First-principles data

According to r2SCAN, the (101) Ga4Ti2Zr surface [I4/mmm] has an E_ads(H) from r2SCAN of -0.55 eV, an OH adsorption energy using the regularized-restored SCAN (r²SCAN) functional of -1.292 eV and an E_ads(H) − E_ads(OH) (r²SCAN) of 0.74 eV.
At the r2SCAN level, CuHf4N3 [R-3m] shows a mean atomic volume of 13.1 Å3/atom.
At the HSE06 level, Pt2TlS3 [P-3m1] shows a theoretical energy gap of 1.22 eV.
At the r2SCAN level, the (010) RuNb4 surface [C2/m] shows a surface energy γ of 2.43 J m⁻².
According to r2SCAN, the (211) cubic pyrochlore yttrium digermanate surface has an ionization energy of 6.03 eV.
According to the study of adsorption in BEEF-vdW (on RPBE's structures), the (11-20) Ga4Ni3Li surface [R-3m] has a BEEF-vdW ensemble uncertainty in the H adsorption energy of 0.07 eV, a BEEF-vdW ensemble standard deviation of the CO adsorption energy of 0.11 eV and a BEEF-vdW error estimate for the adsorption energy of H relative to that of CO of 0.06 eV.
According to r2SCAN, Nb2HfScC4 [R3m] has a formation energy of -0.78 eV atom⁻¹.
At the r²SCAN+rVV10 level, La6Ge2AsTe3 [C2/m] shows a modulus of rigidity of 36 GPa and a tensile modulus of 90 GPa.
At the r2SCAN level, the (100) surface of MoRh16Pt7 [Cm] shows a surface energy γ of 2.47 J m⁻².
At the r²SCAN+rVV10 level, BiIn2AsS6 [P21] shows a theoretical minimum direct band gap of 1.75 eV.
According to r2SCAN, Cu3CsS2 [C2/m] has a mean atomic volume of 19.6 Å3/atom.
According to r²SCAN+rVV10, CaEuN2 [C2/m] has a mean atomic volume of 16.4 Å3/atom.
At the r²SCAN+rVV10 level, Y4AsTe3 [R-3m] shows a modulus of rigidity of 38 GPa and a tensile modulus of 96 GPa.
At the r2SCAN level, the (114) Ga2Pd5Y surface [I4/mmm] shows a WF of 4.42 eV.
According to optB86b-vdW, PbCaTe2 [P4/mmm] has a theoretical energy gap of 1.05 eV.
At the r²SCAN+rVV10 level, La2O [P4/mmm] shows an incompressibility of 77 GPa.
According to an optimally tuned hybrid (PBE-based), 6H-SiC [P63mc] has a theoretical direct–fundamental bandgap difference (optimally tuned hybrid functional) of 1.21 eV, a tuned percentage of short-range HF exchange of 25.4 % and a spread of the WF selected for tuning of 2.05 Å².
According to r2SCAN, the (10-13) surface of LaAlSi2 [P-3m1] has a surface energy γ of 0.92 J m⁻².
At the r2SCAN level, BiZrMg [P4/nmm] shows a modulus of rigidity of 23 GPa and a tensile modulus of 63 GPa.
At the r²SCAN, against HSE06's band edges level, interstitial O in Ag3SbS4 [Pmn21] shows a donor transition level below the conduction band minimum of 0.82 eV and a min(ET − EV, EC − ET) for the deepest defect level of 0.37 eV.
According to evGW0, chalcopyrite magnesium silicon arsenide [I-42d] has a theoretical energy gap of 2.18 eV. As measured, it has a band gap of 1.83 eV.
At the r2SCAN level, eta-Ti3N2 shows a mean atomic volume of 11.1 Å3/atom.
According to r2SCAN, InBa2SbTe5 [Pnma] has a mean atomic volume of 38.3 Å3/atom. As measured, it has a volume of 35.34 Å³/atom (153 K, diffraction).
At the DD-RSH-CAM level, rock-salt ScN [Fm-3m] shows a theoretical Eg^dir − Eg (DD-RSH-CAM) of 1.07 eV.
According to r²SCAN+rVV10, Cs2BaP2O7 [P21/c] (gap: G0W0, wavelength: 589, thickness: 500) has a theoretical EP at the smallest direct gap of 0.00 eV.
At the r2SCAN level, ZnCd3O4 [Pmn21] shows a net spin moment of 0.00 Bohr magnetons per atom.
According to r2SCAN, the (111) Al2W3GeSi3 surface [C2] has a surface energy γ of 2.16 J m⁻².
According to r²SCAN+U, Ba2V2O7 [P-1] has a theoretical energy gap of 3.95 eV. In the lab, Ba2V2O7 (P-1) shows a band gap of 3.09 eV (powder, UV-visible absorption edge).
According to r²SCAN+rVV10, the (11-20) surface of BiSbTe3 [R3m] has a surface energy γ of 0.47 J m⁻².
At the r²SCAN+rVV10 level, OsSi2 (osmium disilicide) [Cmce] shows a mean atomic volume of 14.1 Å3/atom.
According to r2SCAN, GaCoMn [P3m1] has a modulus of rigidity of 65 GPa and a tensile modulus of 167 GPa.
At the r2SCAN level, the (221) Au5Cr3 surface [Cmmm] shows an E_ads(H) from r2SCAN of -0.30 eV, a CO adsorption energy using the regularized-restored SCAN (r²SCAN) functional of -1.11 eV and an E_ads(H) − E_ads(CO) (r²SCAN) of 0.81 eV.